According to r2SCAN+rVV10, L10 NiPt (P4/mmm) has a density of states within about 0.4 eV of the Fermi level of 1.028 states/eV per atom, a spin polarisation near the Fermi level of -60.18 % and a largest spin moment on one atom of 0.966 μB. In experiments on Ni0.5Pt0.5 (alloy, Fm-3m), the ordered moment is 0.28 μB (for Ni, magnetic diffuse neutron scattering). At the vdW-DF3-opt1 level, Ti$_3$Se$_2$ (I4/mmm, #139) shows a density of states within about 0.4 eV of the Fermi level of 0.663 states/eV per atom.